{"formula": "B2Se4Sr", "sg": "#66", "case": "using the SrB2S4 cell parameters", "xc": "HSE06 hybrid DFT", "calculated E_g (direct) [eV]": 2.296}
{"formula": "Ga3Mg2Pd", "sg": "#25", "xc": "DFT (PBEsol)", "E_f [eV/atom]": -0.36}
{"formula": "As2CdMgP2Sr4", "sg": "#6", "xc": "r2SCAN meta-GGA", "wavenumber of the lowest-lying optical phonon at the Brillouin zone centre (negative if imaginary) [1/cm]": 49.46}
{"formula": "ordered GeAs0.5P0.5", "sg": "#109", "xc": "DFT (PBEsol)", "atomic volume [A^3/atom]": 18.7}
{"formula": "niobium(II) sulfide (NbS)", "sg": "#187", "measured": "volume = 15.55 Å³/atom (diffraction)", "xc": "DFT (PBEsol)", "atomic volume [A^3/atom]": 15.2}
{"formula": "WFeIrRh", "sg": "I-4m2", "xc": "rMGGAC", "D(E) averaged from about 0.2 eV below to about 0.2 eV above E_F [states/eV per atom]": 0.544, "Fermi velocity averaged over the Fermi surface [10⁵ m/s]": 5.065, "spin polarization around the Fermi energy [%]": -26.75, "maximum atom-resolved spin moment [μB]": 3.035}
{"formula": "CCrTa", "sg": "#156", "case": "under biaxial strain of +1.5% in the (11-20) plane, other dimensions fixed", "xc": "r2SCAN meta-GGA", "D(E) averaged from about 0.2 eV below to about 0.2 eV above E_F [states/eV per atom]": 0.445, "Fermi velocity averaged over the Fermi surface [10⁵ m/s]": 3.905, "E(ε) − E(0) [meV atom⁻¹]": 10.02, "mean in-plane stress σ_∥ (positive = tensile) [GPa]": 8.736}
{"formula": "RuSi2Zr", "sg": "#166", "case": "using the ZrCoSi2 cell parameters", "xc": "r2SCAN meta-GGA", "D(E) averaged from about 0.2 eV below to about 0.2 eV above E_F [states/eV per atom]": 0.421, "Fermi velocity averaged over the Fermi surface [10⁵ m/s]": 4.505, "intraband plasma frequency ω_p (isotropic average) [eV]": 4.605, "in-plane Drude plasma frequency [eV]": 5.014, "intraband plasma energy for polarisation parallel to the c axis [eV]": 3.650, "directionally averaged resistivity–mean free path product [10⁻¹⁶ Ω m²]": 13.18}
{"formula": "W8Hg", "sg": "I4/mmm", "case": "+2.4% uniaxial strain along [001]", "xc": "r2SCAN meta-GGA", "atomic volume [A^3/atom]": 16.5}
{"formula": "BGa3N4", "sg": "#186", "xc": "PET-MAD-S 1.6 (machine-learned potential)", "alloy formation enthalpy from the P63mc parent compounds GaN and BN [meV atom⁻¹]": 152.6}
{"formula": "Mn2Fe2PdCo", "sg": "P2/m", "xc": "MACE-MPA-0 (machine-learned potential)", "atomic volume [A^3/atom]": 12.3}
{"formula": "GeIn2Te", "sg": "#122", "case": "-1.6% isotropic strain within the (001) plane", "xc": "HISS", "calculated E_g (direct) [eV]": 0.834, "E(ε) − E(0) [meV atom⁻¹]": 3.670, "mean in-plane stress σ_∥ (positive = tensile) [GPa]": -1.168}
{"formula": "AlB2-type VB2", "sg": "P6/mmm", "case": "+3% uniaxial strain along [0001], other dimensions held", "xc": "DFT-LDA", "wavenumber of the lowest-lying optical phonon at the Brillouin zone centre (negative if imaginary) [1/cm]": 470.5}
{"formula": "CdI2-type tin(IV) selenide", "case": "uniaxially strained by +0.75% along [1-100]", "measured": "unstrained SnSe2 (1T layered hexagonal (trigonal), P-3m1): band gap = 1.0 eV (optical absorption)", "xc": "HSE06+D3(BJ)", "calculated energy gap [eV]": 1.26}
{"formula": "MoWZr", "sg": "#107", "xc": "HSE06 hybrid DFT", "D(E) averaged from about 0.2 eV below to about 0.2 eV above E_F [states/eV per atom]": 0.586, "Fermi velocity averaged over the Fermi surface [10⁵ m/s]": 5.540}
{"formula": "BaSrIrGa", "sg": "R3m", "xc": "vdW-DF3-opt1", "D(E) averaged from about 0.2 eV below to about 0.2 eV above E_F [states/eV per atom]": 0.813, "Fermi velocity averaged over the Fermi surface [10⁵ m/s]": 2.630}
{"formula": "Ta5Pt", "sg": "C2/m", "case": "-0.75% biaxial strain in the (100) plane", "xc": "AM05", "D(E) averaged from about 0.2 eV below to about 0.2 eV above E_F [states/eV per atom]": 0.651}
{"formula": "ordered Ba0.5Sr0.5Te", "sg": "#160", "xc": "DFT (PBEsol)", "atomic volume [A^3/atom]": 39.0}
{"formula": "MnPt8", "sg": "#139", "xc": "DFT (PBEsol)", "net magnetization [μB/atom]": 0.50}
{"formula": "Mg2Pb2Se3Te", "sg": "#8", "xc": "r2SCAN+SOC", "E_f [eV/atom]": -0.86}
{"formula": "Al4As8Ga3In", "sg": "#160", "xc": "PET-OMat-S (machine-learned potential)", "atomic volume [A^3/atom]": 24.4}
{"formula": "Ba3Li2Zn", "sg": "#123", "xc": "DFT-LDA", "D(E) averaged from about 0.2 eV below to about 0.2 eV above E_F [states/eV per atom]": 1.165}
{"formula": "Pt4SeS3", "sg": "I-42m", "xc": "HISS", "calculated energy gap [eV]": 2.25}
{"formula": "InN3Sc2", "sg": "#71", "xc": "r2SCAN meta-GGA", "wavenumber of the lowest-lying optical phonon at the Brillouin zone centre (negative if imaginary) [1/cm]": 141.4, "average lattice thermal conductivity at 300 K [W m⁻¹ K⁻¹]": 15.80, "average lattice thermal conductivity of the isotopically pure crystal at 300 K [W m⁻¹ K⁻¹]": 15.82}
{"formula": "Mg2Si2Y", "sg": "#123", "case": "+0.8% isotropic strain within the (001) plane", "xc": "HSE06 hybrid DFT", "atomic volume [A^3/atom]": 20.4}
{"formula": "K2S4ZnZr", "sg": "#10", "xc": "mBJ", "remark": "doubtful", "m_e* [m_0]": 0.78}
{"formula": "N6PTaZn4", "sg": "#8", "xc": "DFT (PBEsol)", "E_f [eV/atom]": -0.52}
{"formula": "Cu2ZnGeTe4", "sg": "I-4", "xc": "PET-OMat-S (machine-learned potential)", "remark": "without LO-TO splitting", "highest phonon wavenumber at q = 0 (without LO–TO splitting) [1/cm]": 203}
{"formula": "Cd2HgMgS4", "sg": "#121", "case": "-1% isotropic strain within the (001) plane", "xc": "r2SCAN meta-GGA", "cell parameter a [Å]": 5.768, "lattice parameter c [Å]": 11.86, "crystallographic density D_x [g/cm³]": 4.864, "average nearest-neighbor distance [Å]": 2.483, "shortest Hg–neighbor distance in the first coordination shell [Å]": 2.568, "distance from mercury to the furthest atom in its first coordination sphere [Å]": 2.568}
{"formula": "GaOPS2Se", "sg": "#1", "xc": "r2SCAN+D3(BJ)", "remark": "doubtful: it includes the strain energy of another functional's geometry", "alloy formation enthalpy from the P1 parent compounds GaPOS3 and GaPOSe3 [meV atom⁻¹]": 0.066}
{"formula": "BiKO2", "sg": "#15", "measured": "a = 7.831, b = 7.909, c = 5.969 Å (single crystal, single-crystal diffraction, on the paper's own axes)", "xc": "r2SCAN meta-GGA", "cell parameter a [Å]": 7.855, "b-axis lattice constant [Å]": 7.959, "lattice parameter c [Å]": 5.967, "crystallographic density D_x [g/cm³]": 6.085, "average nearest-neighbor distance [Å]": 2.241, "cell angle beta (conventional cell) [°]": 125.0}
{"formula": "zinc-blende BP", "sg": "F-43m", "case": "-2% biaxial strain in the (110) plane", "measured": "unstrained BP (zincblende, F-43m): thermal conductivity = 4.6 W/(cm K)", "xc": "DFT (PBEsol)", "wavenumber of the lowest-lying optical phonon at the Brillouin zone centre (negative if imaginary) [1/cm]": 826.7, "average lattice thermal conductivity at 300 K [W m⁻¹ K⁻¹]": 596.5, "average lattice thermal conductivity of the isotopically pure crystal at 300 K [W m⁻¹ K⁻¹]": 680.9}